First-principles data

| Crystal | Symmetry | measured | Method | Mean atomic volume [Å^3/atom] |
|---|---|---|---|---|
| orthorhombic S2SnTl2 | No. 70 | - | DFT-r2SCAN | 30.1 |
| rhombohedral AlGaO3 | No. 160 | - | DFT-r2SCAN | 9.5 |
| orthorhombic ordered K0.75Na0.25Ge | No. 63 | - | DFT-r2SCAN | 30.8 |
| orthorhombic RhSiSr3 | No. 38 | - | DFT-r2SCAN | 33.1 |
| hexagonal Cl3GeLi | No. 173 | - | DFT-r2SCAN | 24.6 |
| hexagonal GePtTh | No. 194 | - | DFT-r2SCAN | 21.9 |
| tetragonal Pd2Si2Y | No. 139 | - | DFT-PBEsol | 16.6 |
| Lu5Pt3 | P63/mcm | - | DFT-r2SCAN | 22.1 |
| tetragonal BaO8Tl4V2 | No. 88 | - | r2SCAN+rVV10 | 18.2 |
| tetragonal Ge2Ru2Sr | No. 139 | - | DFT-r2SCAN | 19.3 |
| NaAlSiS4 | I-4 | - | DFT-PBEsol | 22.1 |
| hexagonal KLiO | No. 194 | - | r2SCAN+rVV10 | 13.5 |
| monoclinic CN2Pb3S2 | No. 12 | - | r2SCAN+rVV10 | 21.6 |
| triclinic C2CaNa2O6 | No. 1 | C2CaNa2O6 (Pbca): volume = 12.20 Å³/atom (296 K, diffraction) | DFT-r2SCAN | 12.1 |
| tetragonal CuI2K | No. 140 | - | r2SCAN+rVV10 | 30.9 |
| rhombohedral Ga3Li2Zn | No. 166 | - | DFT-r2SCAN | 16.8 |
| rhombohedral Br2Ca2S | No. 166 | - | r2SCAN+rVV10 | 28.1 |
| monoclinic Ca2O8Te3 | No. 15 | - | DFT-HSE06 | 18.8 |
| Cs4HgTeF4 | P3m1 | - | rev-vdW-DF2 | 29.2 |
| orthorhombic Be2Fe2LuMn | No. 65 | - | DFT-r2SCAN | 13.2 |
| tetragonal As4FeGa3 | No. 115 | - | r2SCAN+rVV10 | 22.2 |
| tetragonal MgNi | No. 123 | - | DFT-r2SCAN | 13.7 |
| tetragonal AsBiPbTe | No. 123 | - | r2SCAN+rVV10 | 30.1 |
| tetragonal Au2Si2Y | No. 139 | - | DFT-PBE | 18.7 |
| monoclinic AuCuSe4 | No. 11 | volume = 21.67 Å³/atom (diffraction) | DFT-r2SCAN | 22.6 |
| trigonal Ca2H6Rh | No. 164 | - | DFT-r2SCAN | 10.3 |
| Tb3CuGeO7 | P63 | - | DFT-r2SCAN | 12.2 |
| orthorhombic Ba2GaIr | No. 38 | - | DFT-PBE | 33.0 |
| orthorhombic barium thiocyanate | No. 31 | Ba(SCN)2 (C2/c): volume = 21.29 Å³/atom (diffraction) | DFT-r2SCAN | 23.0 |
| orthorhombic CaGaIn | No. 62 | - | DFT-r2SCAN | 24.1 |
| Li4BN2(N3) | C2/m | - | DFT-r2SCAN | 10.6 |
| tetragonal lead monoxide | No. 139 | PbO (P4/nmm): volume = 19.64 Å³/atom (2 K, diffraction) | DFT-HSE06 | 29.2 |